First-principles data

Formula; Space group; System; Theory; Remark; Result; lab value
RuCo2; P-3m1; (0001)-oriented surface, slab thickness = 6.2 Å; DFT (LDA); -; "DOS within ~0.2 eV of E_F 1.613 states/eV per atom; spin polarisation of the electronic states near the Fermi level -21.84 %; largest local magnetic moment (spin contribution) 1.246 μB"; -
nickel monosilicide (NiSi); Pmmn; -; DFT-PBEsol; -; volume per atom 11.3 A^3/atom; NiSi (Pnma): volume = 12.10 Å³/atom (diffraction)
InAlS3; R3c; (11-20)-oriented surface, slab thickness = 9.5 Å; DFT-PBEsol; doubtful: it includes the strain energy of another functional's geometry; surface energy 0.54 J/m2; -
ordered Cd0.5Zn0.5As2; F222; As-site Ge, on 1 of 16 sublattice sites; SevenNet-l3i5 (machine-learned potential); -; ΔE_sub 0.40 eV; -
La2TiMoN4; P-6m2; -; DFT-PBEsol; -; "lattice parameter along the a axis 3.152 Å; cell parameter along the c axis 11.69 Å"; -
wurtzite ZnTe; P63mc; (11-20) surface, 8.6 Å film; DFT-PBEsol; -; electron affinity (EA) 3.24 eV; ZnTe (F-43m): electron affinity = 3.5 eV (approximate value)
Fe3CoPdNi; Amm2; (010) surface, 5.3 Å film; DFT-PBEsol; doubtful: it includes the strain energy of another functional's geometry; surface energy 2.72 J/m2; -
InAlO3; R3c; -; DFT (LDA); -; "calculated maximum gap around the Fermi energy 2.195 eV; calculated occupied-unoccupied gap 2.195 eV"; -
AgSbTe2; R-3m; neutral Te vacancy, 28-atom cell; DFT-r2SCAN; -; DOS within ~0.4 eV of E_F 0.230 states/eV per atom; -
Mg4P2Se; P4/mmm; Cl substituting for Se, 1 in 4; SevenNet-l3i5 (machine-learned potential); -; ΔE_sub -0.78 eV; -
SnSi3C4; P3m1; -; HSE06@PBE; -; calculated band-gap energy 1.95 eV; -
Pb2Ti2P3F3; P2/m; P-site Si (site 1 of 2), on 1 of 9 sublattice sites; DFT (LDA); doubtful; DOS within ~0.4 eV of E_F 0.439 states/eV per atom; -
CrB; Cmcm; -; WC; -; "DOS within ~0.2 eV of E_F 0.667 states/eV per atom; average v_F 3.403 10⁵ m/s"; -
Al2NP; R3m; -; rVV10; doubtful: it includes the strain energy of another functional's geometry; formation energy from the elements -0.74 eV per atom; -
CoFe; -; (100) film, about 8 Å thick, with Pt for the outermost Fe; DFT (LDA); -; workfunction 5.06 eV; -
Sc2Se2Te; R3m; -1% biaxial strain in the (0001) plane; PBE+D3(BJ); -; "lattice parameter along the a axis 3.841 Å; cell parameter along the c axis 28.53 Å"; -
ordered Mg0.6Zn0.4O; Immm; (010)-oriented surface, slab thickness = 8.5 Å; DFT (LDA); doubtful: the cell isn't fully relaxed; calculated band-gap energy 2.42 eV; -
GeSb2Se4; R3m; sheet, number of layers: 1; rev-vdW-DF2; -; formation energy from the elements -0.20 eV per atom; -
ordered Hf0.5Ti0.5O2; P2/c; (001)-oriented surface, slab thickness = 7.6 Å; SevenNet-0 (machine-learned potential); -; surface energy 1.06 J/m2; -
elemental silicon (Si); -; (001)-oriented surface, film thickness: 16.3 Å, termination: H; DFT-PBE; -; electron affinity (EA) 3.94 eV; -
PbZr2SnO8; Cmm2; -; SevenNet-0+D3(BJ) (machine-learned potential); -; K_0 170 GPa; -
α-cristobalite germanium oxide; -; (001)-oriented surface, slab thickness = 9.1 Å; HSE03; -; calculated direct gap E_g,dir 3.286 eV; bulk GeO2 (rutile, P42/mnm): band gap = 4.6 eV (single crystal, spectroscopic ellipsometry)
Mg5ZnO6; C2/m; (100)-oriented surface, slab thickness = 19.0 Å; PBE0@PBE; -; calculated band-gap energy 5.63 eV; -
Ni; Fm-3m; neutral Ni vacancy, 27-atom cell, from the pure elements; PET-OMat-S (machine-learned potential); -; E_form 1.57 eV; Ni (Fm-3m): vacancy formation energy = 1.72 eV (monovacancy, trapping model analysis, positron annihilation)
Li2LuIn; Fm-3m; (110)-oriented surface, slab thickness = 7.2 Å; DFT-PBE; -; "avg. NN distance r_NN 2.860 Å; separation of the film's two opposite outermost atomic planes 5.658 Å; minimum atomic pair distance r_min 2.816 Å"; -
NaYAgIn; P4mm; (110) surface, 10.3 Å film; DFT-r2SCAN; -; workfunction 3.19 eV; -
ordered W0.5Mo0.5; Cmmm; (010)-oriented surface, slab thickness = 4.5 Å; DFT-PBE; -; workfunction 4.46 eV; -
AuCo2Sn; P-6m2; Au-site Pd, with 25% palladium; DFT-r2SCAN; -; "DOS within ~0.4 eV of E_F 0.687 states/eV per atom; spin polarisation of the electronic states near the Fermi level -46.70 %; net spin magnetic moment per cell 11.91 μB; largest local magnetic moment (spin contribution) 1.596 μB"; -
rhombohedral bismuth triselenide; -; sheet, number of layers: 1; PBE+D3(BJ); -; energy of cleavage 0.41 J/m2; -
RhCuAl4; I422; -; DFT-PBEsol; -; DOS within ~0.4 eV of E_F 0.416 states/eV per atom; -
gallium monoarsenide (GaAs); I-4m2; neutral native As interstitial, biaxially strained by -3% in the (001) plane, supercell of 32 atoms, arsenic-rich; DFT-PBE; doubtful: it includes the strain energy of another functional's geometry; E_form 4.12 eV; -
byströmite (magnesium antimonate); -; O-site N (site 1 of 2), on 1 of 24 sublattice sites; r2SCAN+D3(BJ)-ATM; -; "net spin magnetic moment per cell 1 μB; largest local magnetic moment (spin contribution) 0.697 μB"; -